Compound; Space group; System; Theory; Remark; Result; measured
Cd3Se2Te; P63mc; -; PBE+D3(BJ); doubtful: it includes the strain energy of another functional's geometry; formation energy -0.46 eV/atom; -
Ti3MoN2; Imm2, orthorhombic; neutral titanium self-interstitial (Ti_i), under -3% of biaxial strain in the (001) plane ({001} on the underlying tetragonal axes), 30-atom cell, from the pure elements; DFT (r2SCAN); -; formation energy 2.86 eV; -
hcp La; P63/mmc, hexagonal; (0001) surface plane, 11.9 Å film; DFT (r2SCAN); -; "mean distance to the nearest neighbour 3.591 Å; distance between the film's outermost nuclei 8.942 Å; shortest distance between two atoms 3.591 Å"; -
PdPb2; I4/mcm, tetragonal; -; DFT (PBE); -; formation energy -0.20 eV/atom; -
2H-MoTe2; P63/mmc; sheet, 2 layers; DFT (LDA); -; ionization potential 5.07 eV; MoTe2 (P63/mmc): ionisation energy 4.9 eV ((0001) face, photoemission)
Pt2Mo-type VNi2; Immm, orthorhombic; neutral vanadium antisite on the nickel site, 27-atom cell, Ni-rich; DFT (PBEsol); -; formation energy 1.84 eV; -
YCN; C2/m, monoclinic; (010) surface plane, 3.7 Å film; hybrid DFT (HSE06); -; electron affinity 3.89 eV; -
CoFe; P2/c, monoclinic; (001) surface plane, 5.7 Å film; DFT (r2SCAN); -; "density of states within about 0.2 eV of the Fermi level 0.633 states/eV per atom; spin polarisation near the Fermi level -60.36 %; largest spin moment on one atom 3.041 μB"; -
CdSnP2; R3m, rhombohedral; (11-20) surface plane, 6.2 Å film; vdW-DF-C09; doubtful: it includes the strain energy of another functional's geometry; surface energy 0.77 J/m2; -
Ta2NbN3; P-6, hexagonal; neutral tantalum vacancy (V_Ta) (6-fold site), 36-atom cell, from the pure elements; PET-OMAD-S (machine-learned potential); -; formation energy 3.99 eV; -
quartz (SiO2); P3121, trigonal; (0001) surface plane, 5.5 Å film; DFT (PBEsol); -; calculated band gap 3.47 eV; bulk SiO2 (quartz, P3121): band gap 9.0 eV (approximate)
ordered Mg0.75Zn0.25O; Pm-3m, cubic; neutral zinc vacancy (V_Zn), 32-atom cell; hybrid DFT (HSE06); doubtful; net spin moment of the cell 1.995 μB; -
Ga2AlAs2Sb; P3m1, trigonal; -; PET-OMat-S (machine-learned potential); -; bulk modulus 55 GPa; -
tetragonal LaC2; I4/mmm, tetragonal; sulfur dopant on a carbon site (S_C), 1 in 16; DFT (r2SCAN); -; substitution energy -0.71 eV; -
Pb2TeS; R-3m; (11-20) surface, 8.7 Å film; hybrid DFT (HSE06); -; ionization potential 5.04 eV; -
As2S3; C2/m, monoclinic; -; PBE+D3(BJ); -; volume 20.5 Å³/atom; As2S3 (P21/c): volume 23.38 Å³/atom (diffraction)
ordered Ta0.25Nb0.75C; Pm-3m, cubic; -; DFT (PBEsol); -; "density of states within about 0.4 eV of the Fermi level 0.343 states/eV per atom; energy of mixing from TaC and NbC in the Fm-3m structure -2.503 meV/atom"; -
WRuO4; Cmmm, orthorhombic; -; DFT (PBE); doubtful: it includes the strain energy of another functional's geometry; formation energy -1.52 eV/atom; -
ordered Mg0.5Zn0.5O; P4/mmm, tetragonal; (110) surface plane, 4.3 Å film; PBEsol+U; -; ionization potential 5.26 eV; -
lime (CaO); -; (110) surface plane, 10.2 Å film; PBE+D3(BJ); doubtful: it includes the strain energy of another functional's geometry; surface energy 1.82 J/m2; CaO (Fm-3m): mean surface energy 1.31 J/m² (296 K, total surface energy, heat of solution)
Pd4S; P-421c, tetragonal; (100) surface plane, 10.1 Å film; DFT (LDA); -; density of states within about 0.2 eV of the Fermi level 0.851 states/eV per atom; -
Ti2BC; -; (100)-cut slab, about 9 Å thick (on the ordered crystal's own axes), with Mn for the outermost Ti; DFT (PBEsol); -; work function 4.44 eV; -
Ni3Zn2Ga; P4/mmm, tetragonal; -; DFT (PBE); -; formation energy -0.29 eV/atom; -
HfO2; Pbca, orthorhombic; (001) surface plane, 15.3 Å film; DFT (PBEsol); -; ionization potential 7.26 eV; -
Hf4S2Se3Te3; P3m1, trigonal; neutral tellurium antisite on the selenium site (Te_Se) (site 2 of 3), 36-atom cell, from the pure elements; optB88-vdW; doubtful: it includes the strain energy of another functional's geometry; formation energy 1.06 eV; -
Mo2N; P63/mmc; neutral Mo vacancy, 24-atom cell; DFT (PBE); -; density of states within about 0.4 eV of the Fermi level 0.677 states/eV per atom; -
C; -; nitrogen substitutional (N_C) in a sheet, 3.12% N; SCC-DFTB+LJ (tight binding); doubtful; "net spin moment of the cell 0.350 μB; largest spin moment on one atom 0.037 μB"; -
LaLuO3; P3m1, trigonal; (11-20) surface plane, 5.6 Å film; DFT (PBE); -; ionization potential 4.13 eV; -
MgCdSSe; R3m, rhombohedral; bromine dopant on a selenium site (Br_Se), 25% Br; DFT (PBEsol); -; "lattice constant a 4.220 Å; lattice constant c 20.41 Å; mean distance from the doped site to its 4 nearest neighbours 2.816 Å; change in volume per atom 3.847 %"; -
GaAl2P2As; Imm2; (100) surface, 11.7 Å film; DFT (r2SCAN); -; electron affinity 4.31 eV; -
GdErV2O8; I-4m2, tetragonal; -; DFT (r2SCAN); doubtful: it includes the strain energy of another functional's geometry; formation energy -3.18 eV/atom; -
Cd2ZnTe3; C2, monoclinic; -; DFT (PBEsol); -; mean distance from Te to its 4 nearest neighbours 2.750 Å; -